Calculated properties

| compound | symmetry | system | experiment | functional | remark | result |
|---|---|---|---|---|---|---|
| BiLiS2 | R-3m, no. 166 | under biaxial strain of +1.5% in the (0001) plane, other dimensions fixed | - | LDA | - | calculated band gap 1.15 eV |
| stannic sulfide | R-3m, no. 166 | uniaxially strained by +3% along [1-100] | unstrained SnS2 (CdI2 type (C6), P-3m1): smallest direct gap = 2.88 eV (direct transition, optical absorption) | mTASK | - | calculated Eg (direct) 2.643 eV |
| AuGe | P6_3/mmc, no. 194 | - | - | MACE-MPA-0 (machine-learned potential) | - | lowest ω_opt(Γ) (< 0 if imaginary) 32.70 cm^-1 |
| Zn2HgCd2S5 | R3m, no. 160 | - | - | HSE06 | - | E_f -0.72 eV/atom |
| Al2CuNi2 | P3m1, no. 156 | - | - | MS-PBEl | - | density of electronic states g(E) within roughly 0.2 eV on either side of the Fermi level 0.538 states/eV per atom |
| In4ZnCdO8 | R3m, no. 160 | under biaxial strain of +1.6% in the (0001) plane, other dimensions fixed | - | PBEsol | - | lowest ω_opt(Γ) (< 0 if imaginary) 73.62 cm^-1 |
| strontium gallate | Pnma, no. 62 | - | - | r2SCAN | - | effective mass of electrons 0.30 mₑ |
| Sr3SSe2 | P-3m1, no. 164 | uniaxially strained by +1% along [1-100] | - | HSE06+BSE | - | refractive index at λ = 589 nm from the Bethe–Salpeter equation 2.468 |
| AuLaBa2 | P4/mmm, no. 123 | - | - | WC | - | density of electronic states g(E) within roughly 0.2 eV on either side of the Fermi level 1.495 states/eV per atom; ⟨vF⟩ 2.814 10⁵ m/s |
| Pd2Ge | P4/nmm, no. 129 | - | - | r2SCAN | - | E_f -0.48 eV/atom |
| SrLaGa4 | I-4m2 | - | - | HISS | - | density of electronic states g(E) within roughly 0.2 eV on either side of the Fermi level 0.537 states/eV per atom |
| AgCdAlS3 | Cm | - | - | PBEsol | doubtful | orientationally averaged effective hole mass (harmonic average) 1.090 mₑ |
| Ga2In2BAs5 | I-4m2, no. 119 | +4.5% strain along [110], no Poisson relaxation | - | GAM | without LO-TO splitting | highest-frequency Γ mode without LO–TO splitting 485 cm^-1 |
| Ga2Au2Ba | I4/mmm, no. 139 | - | - | SevenNet-0 (machine-learned potential) | - | lowest ω_opt(Γ) (< 0 if imaginary) 45.18 cm^-1 |
| NbWMo2Si8 | Pmmm | - | - | PET-OMat-S (machine-learned potential) | - | Hill shear modulus 155.4 GPa; isotropic Young's modulus in the Voigt–Reuss–Hill (VRH) scheme 369.2 GPa; Poisson's ratio νH in the Hill approximation 0.188; vL (polycrystal) 7.654 km/s; polycrystalline transverse sound velocity 4.745 km/s; elastic Debye temperature θD 647.8 K |
| iridium | - | uniaxially strained by -0.75% along [111] | unstrained Ir (Fm-3m): resistivity = 5.3 μΩ cm (293 K) | PBEsol | - | electrical resistivity at 300 K 4.2 uOhm cm |
| AlCu2PdPt2Ti3 | Amm2, no. 38 | - | - | PBEsol | - | bulk modulus K 180 GPa |
| NbTaV2C4 | P2/m, no. 10 | - | - | PBEsol | - | E_f -0.56 eV/atom |
| SbAsOS2 | Cmc21 | - | - | HSE06+D3(BJ) | - | calculated band gap 1.63 eV |
| ZrSiC2 | P3m1, no. 156 | - | - | LDA | - | lowest ω_opt(Γ) (< 0 if imaginary) 171.3 cm^-1 |
| magnesium carbodiimide | R-3m, no. 166 | (0001) in-plane biaxial strain of +2.25% | - | HSE12 | - | calculated Eg (direct) 6.077 eV |
| Mn3CdN | Pm-3m | - | - | PBEsol | not the ground state | density of electronic states g(E) within roughly 0.2 eV on either side of the Fermi level 0.938 states/eV per atom; near-EF spin polarization -18.82 %; Hill shear modulus 115.7 GPa; isotropic Young's modulus in the Voigt–Reuss–Hill (VRH) scheme 291.8 GPa; elastic modulus C11 356.6 GPa; elastic modulus C12 127.5 GPa |
| YAu5 | F-43m | - | - | MS1 | - | E_f -0.55 eV/atom |
| SnGaIO6 | P312, no. 149 | - | - | r2SCAN | - | density 5.632 g/cm³; average nearest-neighbor distance 1.972 Å; unit-cell edge length a 5.146 Å; c 5.288 Å; mean distance d_avg of the 6 nearest atoms from the Sn site 2.491 Å |
| tetradymite-type Bi2Se2Te | - | +3.6% shear, axes [1-100] and [11-20] | - | r2SCAN+rVV10 | - | strain energy 3.435 meV per atom; shear stress τ 0.990 GPa |
| IrCuAl2 | P4/mmm | - | - | r2SCAN | - | density of electronic states g(E) within roughly 0.2 eV on either side of the Fermi level 0.257 states/eV per atom; ⟨vF⟩ 7.064 10⁵ m/s |
| Ga2VF4 | I4/mmm, no. 139 | - | - | LDA | - | magnetic moment 0.29 μB per atom |
| Th3Te3H3IBr2 | Cm, no. 8 | - | - | r2SCAN+rVV10 | - | volume per atom 27.2 Å³/atom |
| zincblende strontium monotelluride | - | - | SrTe (Fm-3m): smallest direct gap = 3.6 eV (optical spectroscopy) | evGW@r2SCAN | - | calculated band gap 4.87 eV |
| ScBa2O3F | P4/nmm, no. 129 | uniaxially strained by -0.8% along [001] | - | PBEsol | without LO-TO splitting | highest-frequency Γ mode without LO–TO splitting 594 cm^-1 |
| Bi5ZnBa4 | C2/m, no. 12 | - | - | PBEsol | - | average nearest-neighbor distance around Zn (CN = 3) 2.900 Å; average nearest-neighbor distance around Bi (CN = 3) 3.261 Å |
| AgBaSeF | P4/nmm, no. 129 | - | - | HSE06 | without LO-TO splitting | highest-frequency Γ mode without LO–TO splitting 262 cm^-1 |